| crystal | space group | system | theory | remark | result | observed |
|---|---|---|---|---|---|---|
| V-Mn-Fe compound V2MnFe | #123 | (110) surface plane, 4.0 Å film | LDA | doubtful | work function 4.5 eV | - |
| FeB-type TiSi | #62 | (001) surface plane, 10.0 Å film | CHGNet 0.3.0 (machine-learned potential) | - | surface energy 1.5 J/m2 | - |
| Sr2CuO3 | Immm | (010) surface, 8.0 Å film | PBE | - | mean distance to the nearest neighbour 2.117 Å; distance between the film's outermost nuclei 6.338 Å; shortest distance between two atoms 1.901 Å | - |
| ordered Ge0.75Si0.25 | #156 | neutral antisite Si on the Ge sublattice (SiGe) (site 3 of 6), 32-atom cell | HSE06@PBE | - | computed widest gap near the Fermi level 0.884 eV; computed gap between filled and empty levels 0.884 eV | - |
| PdNiGeSi | #4 | - | r²SCAN | - | energy of formation -0.3 eV/atom | - |
| LaPd2Ga3 | P6/mmm | neutral Ga vacancy, 36-atom cell | r²SCAN | - | density of states within about 0.4 eV of the Fermi level 0.422 states/eV per atom | - |
| Rh-Co compound RhCo2 | #71 | - | PBE | - | density of states within about 0.2 eV of the Fermi level 1.370 states/eV per atom; mean Fermi velocity 2.919 10⁵ m/s; spin polarisation near the Fermi level -48.91 %; largest spin moment on one atom 1.807 μB | - |
| TiCoNi2Al2 | Amm2 | neutral Al vacancy (next to 4 Al, 4 Co, 4 Ni and 2 Ti), 24-atom cell | PBEsol | - | density of states within about 0.4 eV of the Fermi level 0.694 states/eV per atom | - |
| CsI3 | Pnma | (001) surface, 5.0 Å film | LDA | - | computed smallest direct gap 2.071 eV | bulk CsI3 (Pnma): band gap = 1.79 eV (single crystal) |
| AgInS2 | Pna21 | (010) surface, 12.3 Å film | WC | - | electron affinity 4.8 eV | - |
| Co-Cu compound Co3Cu | #221 | - | EAM (force field) | - | bulk modulus 167 GPa | - |
| Sc3AlN4 | P21/m | - | PBE | - | mean distance from Al to its 6 nearest neighbours 2.141 Å | - |
| gamma-P3N5 | #44 | - | GLLB-SC | - | mean electron mass 1.01 m_e | - |
| Cu2GeSe3 | #9 | (010) surface plane, 11.8 Å film | PBEsol | - | electron affinity 4.7 eV | - |
| lithium hafnium tungsten oxide Li2HfWO6 | #5 | - | PBE | - | lattice constant a 5.120 Å; lattice constant b 9.790 Å; lattice constant c 5.130 Å; density 6.222 g/cm³; mean distance to the nearest neighbour 1.979 Å; mean distance from W to its 6 nearest neighbours 1.946 Å | - |
| ordered Cd0.5Zn0.5Cl2 | #10 | - | LDA | - | computed smallest direct gap 3.329 eV | - |
| Se | P3121 | Si substituting for Se, 1 in 27 | MACE-MPA-0+D3(BJ) (machine-learned potential) | - | substitution energy 0.0 eV | - |
| Al2SbAs | P-4m2 | - | PBE | - | lattice constant a 4.229 Å; lattice constant c 5.989 Å; density 3.886 g/cm³; mean distance to the nearest neighbour 2.560 Å; mean distance from Al to its 4 nearest neighbours 2.592 Å | - |
| BaLaCuBO5 | #100 | Ag incorporated on the Cu sublattice (AgCu), 1 in 4 | vdW-DF-cx | doubtful: it includes the strain energy of another functional's geometry | substitution energy 1.3 eV | - |
| rubidium yttrium sulfide RbYS2 | #166 | - | r²SCAN | - | lattice constant a 4.066 Å; lattice constant c 22.96 Å; density 3.614 g/cm³; mean distance to the nearest neighbour 2.910 Å; shortest distance between two atoms 2.772 Å | a = 4.044 Å (X-ray diffraction) |
| GeSi3C3Sn | P3m1 | neutral Si vacancy (next to 4 C), 32-atom cell | LAK | - | density of states within about 0.4 eV of the Fermi level 0.158 states/eV per atom | - |
| palladium sulfide PdS2 | #61 | - | LDA | - | density of states within about 0.4 eV of the Fermi level 0.200 states/eV per atom | - |
| tin germanide SnGe2 | #164 | (11-20) surface plane, 6.4 Å film, hydrogen-capped | PBE | - | distance between the film's outermost nuclei other than H 4.347 Å; shortest distance between two atoms other than H 2.476 Å | - |
| ordered In1.5Al0.5O3 | #146 | - | PBEsol | - | mean electron mass 0.20 m_e | - |